DFT results

With GGA-PBE, we obtain for LiYGa4 (P-6m2) an enthalpy of formation of -0.50 eV atom⁻¹.
With GGA-PBE, we obtain for an In atom occupying an Al lattice site (site 2 of 3) in WAl5 (P6322) (1/30 substitution) a lattice parameter along the a axis of 4.938 angstrom, a lattice parameter c of 8.909 angstrom, an average of the 12 shortest interatomic distances from the doping site of 2.858 angstrom and a lattice volume change on a per-atom basis of 1.404 %.
Calculations on a (11-20)-oriented surface of Li2CdSiGe2 (R3m) (8.7 Å slab) with PBEsol+D3(BJ) yield a calculated band gap of 0.00 eV.
Calculations on the (001) surface of ZnSnO3 (C2/m) (5.9 Å film) with GGA-PBE yield a calculated band gap of 1.66 eV. In the lab, bulk ZnSnO3 (R-3) shows a band gap of 3.7 eV (powder, optical absorption).
With GGA-PBEsol, we obtain for Pb8SeS3Te4 (R-3m) an electron effective mass m* of 0.12 m_0.
Calculations on zinc-blende SiGe (F-43m) with GGA-PBE yield a lattice parameter along the a axis of 5.600 angstrom, a mass density of 3.809 g cm⁻³, a mean nearest-neighbour distance of 2.425 angstrom and a minimum interatomic distance excluding H atoms of 2.425 angstrom.
With GGA-PBE, we obtain for the (11-20) surface of SnGe2 (P3m1) (4.3 Å film, hydrogen-capped) a calculated direct gap Eg,dir of 1.796 eV.
With LDA (VWN)+SOC, we obtain for a sheet of PtTe (R-3m) (3 ML) an electronic DOS in a window of about ±0.2 eV centered on the Fermi energy of 0.497 states/eV per atom.
With GGA-PBEsol, we obtain for a (10-10)-oriented surface of RhCo (P63/mmc) (9.0 Å slab) an electronic DOS in a window of about ±0.2 eV centered on the Fermi energy of 1.473 states/eV per atom, a spin polarization around the Fermi energy of -32.50 % and a maximum local spin moment of 1.878 Bohr magnetons.
Calculations on Ge substituting for Ga in GaAl3O6 (R3) (1 in 4) with GGA-PBEsol yield a net magnetic moment of the simulation cell (spin only) of 0.997 Bohr magnetons and a maximum local spin moment of 0.204 Bohr magnetons.
With r²SCAN, we obtain for a sheet of W2Te3S a lattice parameter along the a axis of 6.894 angstrom, a b of 11.97 angstrom, a mean nearest-neighbour distance of 2.564 angstrom, a thickness between the outermost atoms of 3.850 angstrom and an avg. NN distance (W) of 2.410 angstrom.
With HSE, we obtain for a C atom occupying a N lattice site (site 2 of 4) in alpha-silicon nitride (1/16 substitution) (remark: doubtful: the run may have ended in a false, metastable or unconverged electronic or spin state) a calculated widest band gap in the vicinity of the Fermi level of 3.786 eV, a calculated highest occupied to lowest unoccupied eigenvalue gap of 0.000 eV, a net magnetic moment of the simulation cell (spin only) of 0.000 Bohr magnetons and a maximum local spin moment of 0.000 Bohr magnetons. Measurements on undoped Si3N4 (P31c) find an optical gap of 5.6 eV (powder, diffuse reflectance edge).
Calculations on a (100) film of W4Mo (thickness ≈ 13 Å, indexed as {211} in the underlying cubic cell, Ru substituted for the outermost W) with WC yield an electronic DOS in a window of about ±0.2 eV centered on the Fermi energy of 0.918 states/eV per atom.
Calculations on La2AgCuSe4 (Pma2) with PBEsol+D3(BJ) yield a hole effective mass (harmonic mean over directions) of 0.752 m_0.
Calculations on a neutral Mg-on-Cd antisite in Mg2CdZnO4 (P3m1) (32-atom cell) with GGA-PBEsol yield a mean radial displacement of the defect's first coordination shell (positive outward) of -0.173 angstrom and a maximum host-atom displacement of 0.224 angstrom.
Calculations on a (110)-oriented surface of galena (lead sulfide) (8.3 Å slab) with GGA-PBEsol yield a calculated band gap of 1.22 eV. In the lab, bulk PbS (Fm-3m) shows a band gap of 0.4 eV (bulk).
With LDA, we obtain for Ta2Nb4C3 (C2/m) a lowest zone-center optical phonon frequency (negative if imaginary) of 113.7 cm⁻¹.
Calculations on a neutral vacant vanadium site in VTaNbC3 (P3m1) (relative to the pure elements, supercell of 24 atoms) with LDA yield a formation energy of 5.00 eV.
With GGA-PBE, we obtain for NaLiCa2H2Si2O8 (P1) an enthalpy of formation of -2.53 eV atom⁻¹.
Calculations on BeGeAs2 (Cm) with GGA-PBE yield an electronic DOS in a window of about ±0.4 eV centered on the Fermi energy of 0.076 states/eV per atom.
Calculations on SrC2N2S2 (C2/c) with GGA-PBEsol yield an enthalpy of formation of -0.47 eV atom⁻¹.
With GGA-PBE, we obtain for a C atom occupying a N lattice site (site 3 of 3) in Ga3AlN3As (P3m1) (1/12 substitution) (remark: doubtful) an electronic DOS in a window of about ±0.4 eV centered on the Fermi energy of 0.085 states/eV per atom.
Calculations on a (110)-oriented surface of TiWSi4 (F222) (6.1 Å slab) with vdW-DF2 yield an electronic DOS in a window of about ±0.2 eV centered on the Fermi energy of 0.632 states/eV per atom.
With r²SCAN, we obtain for a (110)-oriented surface of B2 ruthenium aluminide (6.3 Å slab) an E_vac − EF of 4.74 eV.
With GGA-PBEsol, we obtain for an As atom occupying a Si lattice site (site 1 of 7) in SnSi7 (P3m1) (1/28 substitution) a lattice parameter along the a axis of 3.930 angstrom, a lattice parameter c of 12.95 angstrom, an average of the 4 shortest interatomic distances from the doping site of 2.455 angstrom and a lattice volume change on a per-atom basis of 0.412 %.
With GGA-PBEsol, we obtain for HfV3 (Cmmm) a lattice parameter along the a axis of 3.071 angstrom, a b of 4.623 angstrom, a lattice parameter c of 8.445 angstrom, a mass density of 9.176 g cm⁻³, a mean nearest-neighbour distance of 2.496 angstrom and a closest atom–atom distance of 2.403 angstrom.
With GGA-PBE, we obtain for GaAlSeS2 (Cm) (remark: doubtful: it includes the strain energy of another functional's geometry) an enthalpy of mixing ΔH_mix from the Cm end members GaAlS3 and GaAlSe3 of 4.547 meV/atom.
With PET-MAD-S 1.6 (machine-learned potential), we obtain for matlockite-type BaFCl (P4/nmm) a Hill-averaged shear modulus GH of 19.81 GPa, a polycrystalline Young's modulus (Hill) of 51.81 GPa, an elastic stiffness constant C11 of 76.56 GPa, an elastic stiffness constant C12 of 23.13 GPa, an elastic stiffness constant C13 of 36.32 GPa and an elastic stiffness constant C33 of 59.48 GPa. Experiment gives it a C11 of 71.9 GPa (sound velocities), a C12 of 28.2 GPa (sound velocities), a C13 of 31.9 GPa (sound velocities) and a C33 of 65.6 GPa (sound velocities).
Calculations on a sheet of 4H-gallium selenide (1-layer-thick film) with r2SCAN+D3(BJ) yield an E_vac − E_CBM of 3.50 eV. In the lab, GaSe (phase not stated) shows an electron affinity of 3.35 eV.
With PET-OMat-S (machine-learned potential), we obtain for the (11-20) surface of LaYO3 (P3m1) (7.6 Å film) a surface energy of 0.98 J m⁻².
Calculations on a sheet of HfSSe (C2/m) (2 ML) with rev-vdW-DF2 yield a hole effective mass (harmonic mean over directions) of 0.191 m_0.
With SevenNet-l3i5 (machine-learned potential), we obtain for the (11-20) surface of MgSnBi2 (R3m) (4.8 Å film) a surface energy of 0.26 J m⁻².